Computed values

rhombohedral Eu2PBr in R-3m was studied in r²SCAN+U, where its energy of the trivalent state relative to the divalent state equals 1.35 eV per ion and its volume reduction of the trivalent state relative to the divalent state equals 14.6 %.

Within r2SCAN, hexagonal CuNb4N5 in P-6m2 (without spin polarization) is found to have a shear modulus G of 63.2 GPa and a tensile modulus of 176 GPa.

Within PBE, monoclinic La2NiTiO6 in P21/m is found to have a calculated minimum direct band gap of 1.24 eV.

Within PBE, rhombohedral BeBON in R3m is found to have a magnetic moment per atom of 0.0 μ_B/atom.

BaLa2FeO5 in I4/mcm was studied in PBE, where its cell volume per atom equals 16 Å3/atom.

K2MgH4 in I4/mmm was studied in an optimally tuned hybrid, where its calculated band gap equals 6.2 eV.

Experiment gives InI (Cmcm) a formation enthalpy of -116 kJ/mol (orthorhombic). Within optB86b-vdW, orthorhombic indium(I) iodide (InI) in Cmcm is found to have a formation energy per atom of -0.5 eV atom⁻¹.

BaLa2PdO5 in P4/mbm was studied in r²SCAN+rVV10, where its magnetic moment per atom equals 0.0 μ_B/atom.

RbGeBr3 in Pna21 was studied in r2SCAN, where its formation energy per atom equals -1.2 eV atom⁻¹.

Experiment gives B2O3 (amorphous) an optical gap of 7.2 eV. Within evGW0, beta-B2O3 in Cmc21 is found to have a calculated band gap of 12.2 eV.

When ScB2 (P6/mmm) is measured, the Young's modulus is 480 GPa (experiment quoted from Levchenko et al.). Within r2SCAN, AlB2-type scandium diboride is found to have a shear modulus G of 204.1 GPa and a tensile modulus of 455 GPa.

cubic Pt3Ga7 in Im-3m was studied in PBE, where its formation energy per atom equals -0.5 eV atom⁻¹.

tetragonal Sr2CrWO6 in I4/m was studied in r²SCAN+U, where its formation energy per atom equals -2.8 eV atom⁻¹.

Within r²SCAN+rVV10, tetragonal MnNiBe2 in P4/mmm is found to have a formation energy per atom of -0.3 eV atom⁻¹.

In experiments on Te (P3121), the cohesive energy is 197 kJ/mol (heat of atomisation). In experiments on Te (rhombic), the density is 6.24 g/cm³ (293 K). tetragonal tellurium (Te) in I4/mmm was studied in PBE, where its ρ equals 6.58 g cm⁻³, its crystal binding energy relative to isolated atoms equals 2.29 eV atom⁻¹ and its D(EF) equals 0.73 per eV per atom.

When Cd0.5Ca0.5O (alloy, Fm-3m) is measured, the optical gap is 2.83 eV. Within HSE06, orthorhombic CaCdO2 in Pmmn is found to have a calculated minimum direct band gap of 3.67 eV, a ρ of 5.74 g cm⁻³ and an energy relative to the most stable decomposition products of 1 meV per atom.

monoclinic Ba2NdAlO5 in P21 was studied in HSE06 (remark: 4f levels left out), where its calculated minimum direct band gap equals 5.31 eV.

Within HSE06, trigonal LaGaTeO6 in P312 is found to have a cell volume per atom of 13 Å3/atom.

Experiment gives NaIO3 (orthorhombic, Pnma) a density of 4.277 g/cm³ (290.65 K). rhombohedral sodium iodate (NaIO3) in R3m was studied in r²SCAN+rVV10, where its ρ equals 3.82 g cm⁻³, its energy relative to the most stable decomposition products equals 113 meV per atom and its crystal binding energy relative to isolated atoms equals 3.12 eV atom⁻¹.

Within r²SCAN+rVV10, monoclinic CrReO4 in C2/m is found to have a magnetic moment per atom of 0.0 μ_B/atom.

Within r2SCAN, cubic manganese fluorosilicate (MnSiF6) in Fm-3m is found to have a ρ of 3.01 g cm⁻³ and a crystal binding energy relative to isolated atoms of 4.88 eV atom⁻¹.

orthorhombic CuVO3 in Cmcm was studied in r²SCAN+U, where its site magnetic moment (max.) equals 0.74 Bohr magnetons, its volume magnetization μ0M equals 0.00 T and its ferromagnetic stabilization energy relative to the lowest competing magnetic order equals -2 meV per magnetic atom.

Within r2SCAN, Al3B2P5O20 in P1 is found to have a magnetic moment per atom of 0.0 μ_B/atom.

In the lab, Mn3Al2Si3O12 (Ia-3d) shows a volume of 9.79 Å³/atom (261 K, diffraction). spessartine garnet Mn3Al2Si3O12 was studied in r²SCAN+U, where its cell volume per atom equals 10 Å3/atom.

Within r2SCAN, orthorhombic BiMgF7 in Imma is found to have a calculated minimum direct band gap of 2.83 eV.

hexagonal potassium nickel trichloride (KNiCl3) in P63/mmc was studied in PBE, where its formation energy per atom equals -1.2 eV atom⁻¹.

Within PBEsol, cubic Cs2NaIrF6 in Fm-3m is found to have a PBEsol thermal expansion mode cancellation ratio −α_neg/α_pos at 300 K of 0.0 %.

Within r²SCAN+rVV10, trigonal Li3Ni2Cr3S8 in P-3m1 is found to have a site magnetic moment (max.) of 2.75 Bohr magnetons and a volume magnetization μ0M of 0.44 T.

In the lab, MnTiO3 (R-3) shows a volume of 10.89 Å³/atom (diffraction). manganese titanate-II was studied in PBEsol, where its cell volume per atom equals 10 Å3/atom.

Within HSE06, PbFCl-type barium fluoroiodide is found to have a calculated band gap of 4.9 eV.

rhombohedral Tl2BaHgF6 in R-3 was studied in PBEsol, where its cell volume per atom equals 20 Å3/atom.

Cs4BaU3O12 in Im-3m was studied in r2SCAN, where its cell volume per atom equals 18 Å3/atom.